First-principles data

Formula & Symmetry & Functional & Remark & E$_f$ [eV atom⁻¹] & expt. \\
\hline
Y$_2$Sc$_3$N$_5$ & I4/mmm & PW91 & doubtful: it includes the strain energy of another functional's geometry & -2.07 & - \\
ordered Mg$_{0.5}$Zn$_{0.5}$O & P3m1 & SevenNet-0 (machine-learned potential) & - & -2.07 & - \\
Mo3ReS4Te4 & Pm & SevenNet-0 (machine-learned potential) & doubtful: it includes the strain energy of another functional's geometry & -0.48 & - \\
BiAs$_3$Sb$_4$Se$_6$Te$_6$ & Pm & r2SCAN+rVV10 & doubtful: it includes the strain energy of another functional's geometry & -0.14 & - \\
ordered Sn$_{0.1875}$Ge$_{0.5625}$Si$_{0.25}$ & P3m1 & LDA & doubtful: it includes the strain energy of another functional's geometry & 0.09 & - \\
Ce$_2$BiO$_2$ & I4/mmm & SevenNet-0 (machine-learned potential) & - & -2.63 & - \\
Al$_3$Pb & Pm$\bar{3}$m & PET-MAD-S 1.6 (machine-learned potential) & - & 0.33 & - \\
ZrHf2Nb2N5 & Imm2 & GGA-PBE & - & -1.40 & - \\
GeBiSbTe4 & R3m & rev-vdW-DF2 & - & -0.15 & - \\
In$_2$Ga$_3$AlP$_6$ & C2 & rSCAN & doubtful: it includes the strain energy of another functional's geometry & -0.50 & - \\
wurtzite gallium monophosphide & - & GGA-PBEsol & - & -0.40 & GaP (sphalerite, F-43m): formation enthalpy = -24.9 kcal/mol (298 K, from cell with black phosphorus, emf) \\
Mo$_3$Mn$_3$Pt$_2$ & P$\bar{6}$m2 & MACE-MPA-0 (machine-learned potential) & - & -0.10 & - \\
Ba3SrNb2O9 & P-3m1 & GGA-PBEsol & - & -3.00 & - \\
cubic spinel zinc aluminum sulfide & - & GGA-PBEsol & - & -1.07 & - \\
SnPbSi4Ge6 & C2 & GGA-PBE & - & 0.13 & - \\
HfTaSe$_4$ & P2/m & rev-vdW-DF2 & doubtful: it includes the strain energy of another functional's geometry & -1.04 & - \\
Ti$_2$PdNiSi$_2$ & Pmc2$_1$ & GGA-PBE & - & -0.84 & - \\
ordered W$_{0.5}$Mo$_{0.5}$N & P6$_3$/mmc & GGA-PBEsol & - & -0.57 & - \\
ordered Ga$_{0.5}$ScAl$_{0.5}$BN$_3$ & Cm & GGA-PBE & - & -0.93 & - \\
K2As2SnS6 & P-3 & LDA & - & -0.71 & - \\
In$_2$Ga$_4$PSb$_3$As$_2$ & Pm & GGA-PBE & - & -0.19 & - \\
ordered Ta$_{0.5}$Nb$_{0.5}$N & P$\bar{6}$m2 & PET-OMat-S (machine-learned potential) & - & -1.09 & - \\
zirconium(IV) telluride & P$\bar{3}$m1 & rSCAN & doubtful: it includes the strain energy of another functional's geometry & -1.02 & formation enthalpy = -294.1 kJ/mol, or -1.016 eV/atom (powder, 298.15 K, fluorine combustion calorimetry) \\
Mg4SnSiO8 & F-43m & r²SCAN & doubtful: it includes the strain energy of another functional's geometry & -2.78 & - \\
Hf$_2$ZrS$_2$Se$_4$ & Cm & PET-MAD-S 1.6 (machine-learned potential) & doubtful: it includes the strain energy of another functional's geometry & -1.63 & - \\
vacancy-ordered double perovskite Cs2TeBr6 & Fm-3m & GGA-PBE & - & -1.20 & - \\
berndtite (stannic sulfide) & P$\bar{3}$m1 & PBE+D3(BJ) & - & -0.53 & formation enthalpy = -0.577 eV/atom (298 K) \\
magnesium orthotellurate & R$\bar{3}$ & r2SCAN+rVV10 & - & -2.40 & - \\
orthorhombic monostrontium ruthenate & - & PBE+rVV10L & doubtful: it includes the strain energy of another functional's geometry & -1.86 & - \\
Y$_2$BNBr$_2$ & Cm & PBE+D3(BJ) & - & -1.50 & - \\
ilmenite-type nickel titanium oxide & - & GGA-PBEsol & not the ground state & -2.13 & formation enthalpy = -1202.4 kJ/mol, or -2.4924 eV/atom (298 K) \\
Rb$_5$H$_4$Cl & I4/mmm & PET-OMat-S (machine-learned potential) & - & -0.50 & - \\